At the HSE level, CaAg2Se2 [P-3m1] shows a calculated least direct gap of 1.52 eV.
According to HSE, silver orthothiophosphate (Ag3PS4) [Pmn21] has a calculated least direct gap of 2.21 eV, a density of 4.56 g/cm³ and an energy above competing phases of -30 meV/atom. When Ag3PS4 (Pmn21) is measured, the band gap is 2.43 eV (powder, diffuse reflectance).
At the r2SCANh level, BaSrO2 [R-3m] shows a calculated least direct gap of 3.80 eV, a calculated band gap with spin-orbit coupling of 3.75 eV, a density of 5.60 g/cm³ and an energy above competing phases of 23 meV/atom.
At the HSE level, dmitryivanovite (calcium monoaluminate) shows a calculated least direct gap of 6.30 eV.
According to HSE, RbSc(SeO3)2 [P63mc] has a calculated least direct gap of 5.95 eV and a calculated band gap with spin-orbit coupling of 5.93 eV. In the lab, it shows an optical gap of 4.9 eV (298 K, UV-vis diffuse reflectance).
At the HSE level, AgZn2InS4 [Pmn21] shows a calculated least direct gap of 2.26 eV.
At the HSE level, AgFeCl5 [C2/c] shows a calculated least direct gap of 1.02 eV and a calculated band gap with spin-orbit coupling of 1.00 eV.
According to HSE, CsLaZnTe3 [Cmcm] has a calculated least direct gap of 2.29 eV. In the lab, it shows a band gap of 2.12 eV (orthorhombic, approximate).
At the HSE level, Sc2TiO5 [Pnma] shows a calculated least direct gap of 4.94 eV, a density of 4.08 g/cm³ and an energy above competing phases of 46 meV/atom.
According to HSE, CaBeO2 [P3121] has a calculated least direct gap of 7.08 eV.
According to r2SCANh, AgCu2SbS4 [Pmn21] has a calculated least direct gap of 0.76 eV, a density of 4.83 g/cm³ and an energy above competing phases of 5 meV/atom.
At the HSE level, Cd6PtO8 [Fm-3m] shows a calculated least direct gap of 1.14 eV.
According to HSE, VBO4 [I-4] has a calculated least direct gap of 4.50 eV.
According to HSE, TbCuOS [P4/nmm] (remark: 4f levels left out) has a calculated least direct gap of 2.73 eV and a calculated band gap with spin-orbit coupling of 2.72 eV.
At the HSE level, sulvanite-type Cu3NbTe4 shows a calculated least direct gap of 2.04 eV.
At the HSE level, NaPrTe2 [Fd-3m] (remark: 4f levels left out) shows a calculated least direct gap of 1.63 eV.
According to HSE, BeAu2GeSe4 [I-4] has a calculated least direct gap of 0.59 eV.
According to HSE, TiNb3O6 [R-3] has a calculated least direct gap of 1.54 eV.
According to HSE, SnIrTe [P21/c] has a calculated least direct gap of 0.85 eV.
According to HSE, laurionite (lead chloride hydroxide) has a calculated least direct gap of 4.51 eV.
According to HSE, Ba5(BO3)3(CN) [C2221] has a calculated least direct gap of 5.07 eV.
According to r2SCAN+U, In3CrO6 [Ia-3] has a calculated least direct gap of 2.13 eV.
At the HSE level, ordered NaIn0.5Al0.5Te2 [I-42m] shows a calculated least direct gap of 1.77 eV, a density of 4.77 g/cm³ and an energy above competing phases of 18 meV/atom.
At the HSE level, Hf3SnO8 [P2] shows a calculated least direct gap of 5.70 eV and a calculated band gap with spin-orbit coupling of 5.58 eV.